Lattice constant c, by material and method

TiS2 (P-3m1): calculated: rVV10 5.724 Å; PBE+D3(BJ) 5.512 Å | experiment: 5.7 Å (hexagonal); 5.67 Å; 5.702 Å (298 K, powder X-ray diffraction)
stannite-type Cu2CdSiTe4: calculated: DFT (PBEsol) 11.78 Å; r2SCAN meta-GGA 11.85 Å; HSE06 hybrid DFT 11.91 Å | experiment: 11.79 Å (tetragonal); 11.802 Å (tetragonal); 11.811 Å (stannite, 300 K)
Eu4OI6 (P63mc): calculated: PBE+U 8.146 Å | experiment: 8.034 Å (single crystal, 293 K, single-crystal X-ray diffraction)
EuGe3 (P63/mmc): calculated: DFT (PBEsol) 4.85 Å | experiment: 4.953 Å (293 K, synchrotron powder XRD)
Sr2ZnO2Cl2 (I4/mmm): calculated: r2SCAN meta-GGA 15.3 Å | experiment: 15.201 Å (powder, 295 K, X-ray diffraction)
YbH4N2 (I41/amd): calculated: HSE06 hybrid DFT 10.46 Å | experiment: 10.413 Å (293 K, diffraction); 10.419 Å (tetragonal)
Li6UO6 (R-3): calculated: DFT (PBEsol) 7.359 Å | experiment: 7.383 Å (single crystal, X-ray diffraction)
rhombohedral B4C: calculated: DFT-LDA 11.96 Å; vdW-DF-cx 12.12 Å; r2SCAN meta-GGA 12.08 Å | experiment: 12.07 Å; 12.1 Å; 12.12 Å
ZnSb2O6 (P-31m): calculated: DFT (PBEsol) 4.487 Å | experiment: 4.568 Å (powder XRD)
LaCo9Ge4 (I4/mcm): calculated: DFT (PBE) 11.85 Å | experiment: 11.874 Å (polycrystal, 295 K, powder XRD)
Sr-fresnoite (Sr2TiSi2O8): calculated: DFT (PBE) 5.108 Å | experiment: 5.024 Å (293 K, diffraction)
CaTa4O11 (P6322): calculated: DFT-LDA 12.23 Å; DFT (PBE) 12.37 Å; r2SCAN meta-GGA 12.29 Å | experiment: 12.271 Å (diffraction); 12.265 Å (powder, Guinier X-ray diffraction); 12.22 Å (calciotantite)